First-principles data

| crystal | symmetry | case | expt. | theory | remark | result |
|---|---|---|---|---|---|---|
| NbMoAl6 | P4/mmm | - | - | r2SCAN+SOC | - | calculated energy band gap 0.00 eV |
| Cu₄Cd₂HfSnS₈ | Amm2, #38 | +1.6% uniaxial deformation along [100], cell otherwise fixed | - | HSE06 | - | calculated smallest direct gap 1.630 eV; elastic strain energy 1.515 meV per atom; longitudinal stress in uniaxial tension (+) or compression (−) 1.703 GPa |
| SrHOCl | P6₃mc, #186 | (112̄0) biaxial strain, ε = +0.75% | - | mBJ | - | average electron effective mass 0.51 mₑ |
| Mg₂Nb₂Sc | I4/mmm, #139 | with the lattice vectors of Mg₂Hf₂Sc | - | SevenNet-0 (machine-learned potential) | - | single-crystal elastic constant C44 17.15 GPa; Poisson's ratio from the Hill-averaged bulk and shear moduli 0.383; polycrystalline longitudinal sound velocity 3.970 km s⁻¹; shear sound speed (polycrystalline) 1.728 km s⁻¹; θD from elastic constants 205.2 K |
| RhBiSe | P2₁3, #198 | at 3 GPa | - | r²SCAN | - | directionally averaged hole effective mass (harmonic mean) 0.324 mₑ |
| W₄Pd | Fmmm, #69 | - | - | EAM (force field) | - | volume 16.1 A^3/atom |
| ScAgSe2 | P-3m1 | +2.25% biaxial strain in the (10-10) plane | - | mBEEF | - | directionally averaged hole effective mass (harmonic mean) 0.310 mₑ; elastic strain energy -2.548 meV per atom; average in-plane stress (σxx + σyy)/2 (tensile > 0) -0.508 GPa |
| FeTe | P6₃/mmc, #194 | - | - | OFR2 | - | total magnetic moment per atom 0.92 μB per atom |
| MnFe₂Sn | P4/mmm, #123 | - | MnFe2Sn (P63/mmc): saturation moment per atom 1.468 μB (polycrystal, 10 K) | HSE06 | - | total magnetic moment per atom 1.09 μB per atom |
| hexagonal WC | P-6m2 | - | volume 10.32 Å³/atom (diffraction) | HSE12s | - | volume 10.2 A^3/atom |
| Ta₃Au₃Zn₃Al₂Ga | P1̄, #2 | - | - | PBEsol | - | volume 15.7 A^3/atom |
| FeNi5 | P4/mmm | - | - | PBEsol | - | formation energy -0.02 eV per atom |
| C₄H₂₀Cl₆Ir₂O₆ | P1̄, #2 | (001) biaxial strain, ε = +1.6% | - | HSE06+D3(BJ) | doubtful | directionally averaged hole effective mass (harmonic mean) 7.026 mₑ |
| Mn3FePd2 | P4/mmm | - | - | WC | - | electronic DOS in a window of about ±0.2 eV centered on the Fermi energy 0.769 states/eV per atom; spin polarisation of the electronic states near the Fermi level 19.87 %; maximum site-projected spin moment 3.671 μ_B |
| VNi₇ | Fm3̄m, #225 | - | - | PET-OMat-S (machine-learned potential) | - | volume 10.9 A^3/atom |
| Ta₂Ni₃PdAu₂ | Ibam, #72 | ordered Ibam structure with 25% unlike-atom pairs | - | r²SCAN | - | density ρ 15.15 g/cm³; average distance from each atom to its closest neighbor 2.613 Å; length of lattice vector a 7.046 Å; unit-cell edge length b 11.60 Å; c lattice constant 5.569 Å |
| ScAgNiGa | F4̄3m, #216 | - | - | HSE06 | - | calculated energy band gap 0.00 eV |
| CoPtAgCu | Pmm2, #25 | - | - | r²SCAN | - | total magnetic moment per atom 0.56 μB per atom |
| ZnHfO₃ | R3c, #161 | - | - | SevenNet-0 (machine-learned potential) | - | bulk modulus K 182 GPa |
| Ru₆In₅Sn | Cmmm, #65 | (001) biaxial strain, ε = +2% | - | PBEsol | - | electronic DOS in a window of about ±0.4 eV centered on the Fermi energy 0.973 states/eV per atom; elastic strain energy 9.860 meV per atom; average in-plane stress (σxx + σyy)/2 (tensile > 0) 4.930 GPa |
| Mo₁₅Sn₂Se₁₉ | R3̄c, #167 | biaxially strained by -3% in the (0001) plane, cell otherwise fixed | - | PET-MAD-S 1.6 (machine-learned potential) | - | elastic strain energy 10.80 meV per atom; average in-plane stress (σxx + σyy)/2 (tensile > 0) -2.756 GPa |
| Cu₄CdHgI₈ | Amm2, #38 | - | - | GFN1-xTB (tight binding) | - | lowest zone-center optical phonon frequency (negative if imaginary) 34.60 1/cm |
| CrGaF₆ | R3̄, #148 | - | - | PBEsol | - | bulk modulus K 39 GPa |
| HfSn₂SSe₅ | P3m1, #156 | - | - | evGW0@r2SCAN | - | calculated energy band gap 1.42 eV |
| 6H-SiC | P63mc | +1.5% shear strain between [1-100] and [11-20] | unstrained SiC (6H, P63mc): electron mass 0.69 m_e | r²SCAN | - | average electron effective mass 0.50 mₑ |
| A15 V3Si | Pm-3n | - | - | GW (G0W0@PBE) | - | electronic DOS in a window of about ±0.2 eV centered on the Fermi energy 1.294 states/eV per atom |
| NbMn₈Fe₃ | P3m1, #156 | - | - | PBEsol | doubtful | electronic DOS in a window of about ±0.4 eV centered on the Fermi energy 1.278 states/eV per atom; spin polarisation of the electronic states near the Fermi level -3.73 %; maximum site-projected spin moment 1.920 μ_B |
| Nb₃CrC₃ | R3m, #160 | - | - | r2SCAN-L | - | electronic DOS in a window of about ±0.2 eV centered on the Fermi energy 0.304 states/eV per atom |
| MgSn₂O₃ | P4mm, #99 | - | - | rev-vdW-DF2 | - | formation energy -1.77 eV per atom |
| LaInCaTe3 | Cmcm | - | - | PET-OMat-S (machine-learned potential) | without LO-TO splitting | ω_max(Γ) 226 1/cm |
| LiAgTlAlS₄ | I4̄, #82 | - | - | PBEsol | - | formation energy -0.71 eV per atom |
| SiH₂F₂ | C2/c, #15 | - | - | r2SCAN+rVV10 | - | calculated smallest direct gap 7.027 eV |